Compound  Space group  Case  expt.  Theory  Remark  Result
LiCuI2  I-42d  -  -  HSE06+D3  -  calculated band gap 3.90 eV
Ba3SrTe2Se2  R-3m  (01-18) surface  -  r2SCAN+rVV10  on (01−18), S next to Ba and Sr, H to Se  barrier to splitting gaseous H2S in the try's functional 0.04 eV; barrier to splitting adsorbed H2S in the try's functional 0.62 eV; transition-state energy for splitting H2S in the try's functional 0.04 eV; energy of H2S's fragments side by side in the try's functional 0.01 eV
Li3Ta8Ir8Al3Sn5  Pmm2  -  -  r2SCAN  -  shear modulus 93 GPa; Young's modulus 240 GPa
Fe5Pd  P6/mmm  -  -  r2SCAN  -  density 7.94 g/cm³; energy above competing phases 387 meV/atom; cohesive energy 4.22 eV/atom; states at Fermi level 0.89 per eV per atom
Cs2Sr2Nb3O10  I4/mmm  -  -  r2SCAN+rVV10  -  magnetic moment 0.00 μB/atom
CsMo3Se3(10-10) surface  P63/m  -  -  r2SCAN+rVV10  -  surface energy 0.29 J/m2
LaCuS2  P21/c  -  volume = 20.70 Å³/atom (diffraction)  r2SCAN  -  volume 20.8 Å³/atom
AgHg2BSe4  I-4  H interstitial (H_i)  -  r2SCAN, against HSE06's band edges  -  formation energy of interstitial H⁺ at the valence-band top 0.61 eV
Ca10FeMo9O40  I-4  -  -  r2SCAN+U  -  density 4.20 g/cm³; energy above competing phases 26 meV/atom
TaFeAs  F-43m  -  -  r2SCAN  -  shear modulus 110 GPa; Young's modulus 281 GPa
ScTi3C3N  P4/nmm  -  -  r2SCAN  -  shear modulus 188 GPa; Young's modulus 450 GPa
LuSc2Ge3  Cmcm  -  -  r2SCAN  -  formation energy -0.88 eV/atom